crystal & symmetry & case & method & calculated VBM–CBM gap [eV] & lab value \\
\hline
wurtzite gallium phosphide & P6$_{3}$mc & - & r2SCAN-L & 1.61 & GaP (P63mc): band gap = 2.19 eV (nanostructure, film, 10 K, photoluminescence excitation) \\
ordered InSe$_{0.5}$S$_{0.5}$ & P2/m & SL with (m, n) = (1, 1) & r2SCANh & 1.92 & - \\
ErHCl & - & 2D sheet & rVV10 & 0.00 & - \\
Zn$_{2}$CuPtLa & P4/nmm & - & r2SCAN & 0.00 & - \\
PtSeS & P3m1 & - & r2SCAN+rVV10 & 0.16 & - \\
PdFeLaSb$_{2}$ & P4/nmm & - & optB88-vdW & 0.00 & - \\
Cu$_{2}$LaCaSi$_{2}$Ge$_{2}$ & Cm & SL with (m, n) = (2, 2) & WC & 0.00 & - \\
orthorhombic SnPd & - & - & HSEsol+SOC & 0.00 & band gap = 0 eV (B31, a metal, no gap) \\